Simulation summary

| Formula | Symmetry | System | measured | Theory | Remark | Result |
|---|---|---|---|---|---|---|
| VCs2I3F | Immm, No. 71 | +3% axial strain in the [010] direction | - | HSE06 | - | largest local spin magnetic moment μ_spin 2.475 μ_B; ΔE vs. the undeformed cell 3.264 meV atom⁻¹; uniaxial stress (+ tensile, − compressive) 0.894 GPa |
| ZrCe2CaO6 | R-3, No. 148 | - | - | HSE06 | - | largest local spin magnetic moment μ_spin 0.973 μ_B |
| GaMn2AgSe4 | I-42m, No. 121 | using the AgCd2GaSe4 cell parameters | - | r2SCAN | - | largest local spin magnetic moment μ_spin 4.540 μ_B |
| Mo2OF8 | C2/m | - | - | HSE06 | - | largest local spin magnetic moment μ_spin 0.624 μ_B |
| BaVZnF6 | P312 | - | - | LDA | - | largest local spin magnetic moment μ_spin 2.517 μ_B |
| Ba2ScRuO6 | Fm-3m | - | ordered moment = 2.04 μB (for Ru, 3 K, neutron powder diffraction) | HSEsol | not the ground state | largest local spin magnetic moment μ_spin 1.780 μ_B |
| MoSrF6 | I4/m, No. 87 | -1% axial strain in the [110] direction | - | r2SCAN | - | largest local spin magnetic moment μ_spin 1.262 μ_B |
| AlTiBiLaO6 | R3, No. 146 | - | - | HSE06 | - | largest local spin magnetic moment μ_spin 0.729 μ_B |
| ErRbK2I6 | R3, No. 146 | - | - | PBEsol | - | largest local spin magnetic moment μ_spin 2.721 μ_B |
| VAlGaInAs4 | Pm, No. 6 | [100] axis strained by +2.4%, remaining dimensions unchanged | - | HSE06 | - | largest local spin magnetic moment μ_spin 2.001 μ_B; ΔE vs. the undeformed cell 4.825 meV atom⁻¹; uniaxial stress (+ tensile, − compressive) 2.600 GPa |
| GaVF6 | R-3, No. 148 | - | - | LDA | doubtful: it relaxed to a cell whose proportions differ from the given one's by over 8% | largest local spin magnetic moment μ_spin 1.798 μ_B |
| VF2Cl2 | P2/c | at 3 GPa | - | HSE06+D3(BJ) | - | largest local spin magnetic moment μ_spin 1.024 μ_B |
| SnMnBa | P4/nmm, No. 129 | - | - | HSE06 | - | largest local spin magnetic moment μ_spin 4.385 μ_B |
| NiCN2 | R-3m, No. 166 | (0001)-plane biaxial strain: -4.5%, cell clamped out of plane | - | r2SCAN | doubtful: two programs disagree under PBEsol | largest local spin magnetic moment μ_spin 1.451 μ_B; ΔE vs. the undeformed cell 34.08 meV atom⁻¹; direction-averaged in-plane stress σip (positive for tension) -13.61 GPa |
| CrRbS2 | R3m, No. 160 | under biaxial strain of +1% in the (10-10) plane | - | LDA | - | largest local spin magnetic moment μ_spin 2.848 μ_B; ΔE vs. the undeformed cell 1.663 meV atom⁻¹; direction-averaged in-plane stress σip (positive for tension) 1.295 GPa |
| KGdTe2 | R-3m | +0.8% uniaxial strain along [0001] | - | PBEsol | - | largest local spin magnetic moment μ_spin 6.955 μ_B; ΔE vs. the undeformed cell 0.242 meV atom⁻¹; uniaxial stress (+ tensile, − compressive) 0.279 GPa |
| GdB6 | Pm-3m | - | ordered moment = 6.9 μB (for Gd, by neutron diffraction) | HSE06+SOC | - | largest local spin magnetic moment μ_spin 6.882 μ_B; largest single-atom μ_orb (magnitude) 0.006 μ_B |
| MoYO4 | C2/c, No. 15 | - | - | r2SCAN | doubtful: two programs disagree under PBEsol | largest local spin magnetic moment μ_spin 0.554 μ_B |
| Cd2MnS3 | P63mc | - | - | PBEsol+SOC | not the ground state | largest local spin magnetic moment μ_spin 4.335 μ_B; largest single-atom μ_orb (magnitude) 0.002 μ_B |
| CoCsS2 | Immm, No. 71 | [001] axis strained by -3.6%, remaining dimensions unchanged | - | HSE06 | - | largest local spin magnetic moment μ_spin 2.746 μ_B; ΔE vs. the undeformed cell 2.837 meV atom⁻¹; uniaxial stress (+ tensile, − compressive) -0.865 GPa |
| InRuBa2O6 | Fm-3m, No. 225 | under biaxial strain of +0.5% in the (111) plane | - | r2SCAN+D3(BJ)-ATM | not the ground state | largest local spin magnetic moment μ_spin 1.759 μ_B; ΔE vs. the undeformed cell 0.633 meV atom⁻¹; direction-averaged in-plane stress σip (positive for tension) 1.461 GPa |
| CoAuAg2O4 | Pm, No. 6 | using the Na2AuCoO4 cell parameters | - | r2SCANh | - | largest local spin magnetic moment μ_spin 1.706 μ_B |
| RuLaSrBaO6 | R3, No. 146 | - | - | PBEsol+SOC | not the ground state | largest local spin magnetic moment μ_spin 1.933 μ_B; largest single-atom μ_orb (magnitude) 0.032 μ_B |
| Li3UO4 | I4/mmm | +3% uniaxial strain along [100], other dimensions held | - | PBEsol+SOC | - | largest local spin magnetic moment μ_spin 0.891 μ_B; largest single-atom μ_orb (magnitude) 1.185 μ_B |